Computed values

Li$_2$MgSi [No. 216] | revTPSS | mean atomic volume 16.1 Å³/atom
Ti$_2$TaIr [No. 131] | PET-MAD-S 1.6 (machine-learned potential) | mean atomic volume 16.2 Å³/atom
SrAg$_2$Te$_2$ [No. 139] | r2SCAN+D3(BJ) | mean atomic volume 27.1 Å³/atom
Ga6Al2Se5S3 [P3m1], -1.5% biaxial strain in the (0001) plane | r2SCAN+D3(BJ) | mean atomic volume 22.8 Å³/atom
Na$_4$HgP$_2$ [No. 166] | DFT-r2SCAN | mean atomic volume 25.9 Å³/atom [experiment: volume = 26.32 Å³/atom (diffraction)]
VPt3Se4Te4 [P3m1], spins ferromagnetic | r2SCAN+D3(BJ) | mean atomic volume 23.0 Å³/atom
CaCu4Sb2 [P42/mnm] | PET-MAD-S 1.6 (machine-learned potential) | mean atomic volume 18.1 Å³/atom
ordered AgTlS$_{1.5}$Te$_{0.25}$Se$_{0.25}$ [No. 1], +1.2% uniaxial deformation along [001] | DFT-r2SCAN | mean atomic volume 27.2 Å³/atom